Simulation summary

| compound | symmetry | case | functional | remark | result | experiment |
|---|---|---|---|---|---|---|
| intermetallic Ca2Mn5Al3 | I4/mmm, No. 139 | - | r²SCAN | - | computed energy band gap 0.00 eV | - |
| AlO(OH) | Pmn2_1, No. 31 | - | r2SCAN0 | - | computed minimum direct energy gap 9.42 eV; mass density 3.59 g/cm³; decomposition energy ΔE_d (compound minus competing phases) 29 meV atom⁻¹ | density = 3.533 g/cm³ (δ) |
| BeP2O6 | P4_32_12, No. 96 | - | r2SCAN+rVV10 | - | atomic volume 11.5 Å^3/atom | BeP2O6 (P21/c): volume = 11.51 Å³/atom (diffraction) |
| BiAuSCl2 | Cmcm, No. 63 | spin polarization neglected | HSE06+D3 | - | formation energy per atom -0.61 eV atom⁻¹ | - |
| intermetallic YTh2Mg3 | P-3m1, No. 164 | - | r²SCAN | - | mass density 6.16 g/cm³; decomposition energy ΔE_d (compound minus competing phases) 80 meV atom⁻¹; atomization energy per atom 3.51 eV atom⁻¹; density of states at the Fermi level 0.79 per eV per atom | - |
| EuYB2O6 | Fm-3m, No. 225 | - | r²SCAN | - | mass density 7.03 g/cm³; decomposition energy ΔE_d (compound minus competing phases) 904 meV atom⁻¹; atomization energy per atom 5.87 eV atom⁻¹; density of states at the Fermi level 0.12 per eV per atom | - |
| Te2O5 | P2_1, No. 4 | - | GGA-PBE | - | computed minimum direct energy gap 1.76 eV | - |
| cesium gadolinium sulfide Cs3GdS6 | R32, No. 155 | - | GGA-PBE | - | largest site-resolved magnetic moment 6.86 μ_B; magnetisation μ_0M 0.20 T; ferromagnetic stabilization energy relative to the lowest competing magnetic order 0.0 meV per magnetic atom | - |
| zirconium oxide Zr3O | Cmc2_1, No. 36 | - | r²SCAN | - | formation energy per atom -1.47 eV atom⁻¹ | - |
| YAg2BiSe4 | P3m1 | - | r2SCAN+rVV10 | - | magnetic moment 0.00 μ_B/atom | - |
| PrTiO2N | Pna2_1, No. 33 | - | GGA-PBE | 4f moments left out | magnetic moment 0.00 μ_B/atom | - |
| MgTiCu2 | P4/mmm | - | r²SCAN | - | formation energy per atom -0.08 eV atom⁻¹ | - |
| intermetallic LuRhBi | P-62m, No. 189 | - | r²SCAN | - | magnetic moment 0.00 μ_B/atom | - |
| BaHgGa | P63/mmc | - | r2SCAN+rVV10 | - | atomic volume 30.0 Å^3/atom | - |
| calcium cerium fluoride CaCeF6 | Amm2, No. 38 | spin polarization neglected | r²SCAN | - | computed minimum direct energy gap 1.40 eV | - |
| rubidium sodium indium phosphide Rb2NaInP2 | Ibam, No. 72 | - | HSE06, on r2SCAN's cells | - | HSE06 bandgap pressure coefficient dE_g/dP 154.3 meV per GPa | - |
| RbNbTeO6 | P312, No. 149 | - | r2SCAN+rVV10 | - | atomic volume 16.6 Å^3/atom | - |
| ReIr2Ge5As2 | I4mm | - | r²SCAN | - | mass density 10.82 g/cm³; decomposition energy ΔE_d (compound minus competing phases) 107 meV atom⁻¹; atomization energy per atom 4.84 eV atom⁻¹; density of states at the Fermi level 0.03 per eV per atom | - |
| sodium aluminum fluoride Na2Al3F11 | Cmcm, No. 63 | - | r2SCAN+rVV10, harmonic | - | minimum optical phonon frequency at q = 0 (r2SCAN, imaginary given as negative) 24 cm^-1; r2SCAN wavenumber of the highest optical mode at Γ excluding the non-analytical term 882 cm^-1; lowest phonon frequency at cell-doubling wave vectors from r2SCAN (negative values denote imaginary modes) -50 cm^-1; phonon ω_min (r2SCAN, negative if imaginary, else 0) -50 cm^-1; highest r2SCAN phonon frequency 907 cm^-1 | - |
| CsRhF4 | P4/mbm | - | HSE | - | computed energy band gap 2.58 eV | - |
| BaAs2P | C2/m, No. 12 | - | r2SCAN+rVV10 | - | atomic volume 26.7 Å^3/atom | - |
| V2O4·H2O | Fmm2, No. 42 | - | r²SCAN | - | magnetic moment 0.00 μ_B/atom | - |
| lanthanum copper oxide LaCuO3 | R-3c, No. 167 | - | r²SCAN | - | modulus of rigidity (G) 69 GPa; Young's modulus of elasticity 184 GPa | - |
| rubidium zinc arsenide RbZn4As3 | R-3m, No. 166 | - | r2SCAN+rVV10 | - | atomic volume 22.1 Å^3/atom | RbZn4As3 (P4/mmm): volume = 22.52 Å³/atom (200 K, diffraction) |
| intermetallic VNi4Be | P4/nmm, No. 129 | - | r²SCAN | - | bulk modulus B 226 GPa | - |
| zinc manganese sulfide ZnMn4S5 | I-4m2, No. 119 | - | r2SCAN+rVV10 | - | largest site-resolved magnetic moment 4.09 μ_B; magnetisation μ_0M 0.00 T; ferromagnetic stabilization energy relative to the lowest competing magnetic order -194 meV per magnetic atom | - |
| strontium aluminum germanide SrAlGe | P6_3/mmc, No. 194 | - | r²SCAN | - | bulk modulus B 52 GPa | - |
| CsSrTeCl | P4/nmm | - | r2SCAN+rVV10 | without LO-TO splitting | highest optical phonon frequency at Γ 146 cm^-1 | - |
| cesium manganese chromium oxide Cs2MnCrO4 | I-4, No. 82 | - | r2SCAN+rVV10 | - | computed minimum direct energy gap 1.79 eV | - |
| intermetallic Rh2ZrAl | Fm-3m, No. 225 | - | r²SCAN | - | mass density 8.62 g/cm³; decomposition energy ΔE_d (compound minus competing phases) 20 meV atom⁻¹; atomization energy per atom 6.06 eV atom⁻¹; density of states at the Fermi level 0.77 per eV per atom | - |
| KCrBr3 | P-1 | - | r2SCAN+rVV10 | - | magnetic moment 0.00 μ_B/atom | - |
| Pr2BeSiB6 | Amm2, No. 38 | - | GGA-PBE | 4f moments left out | magnetic moment 0.00 μ_B/atom | - |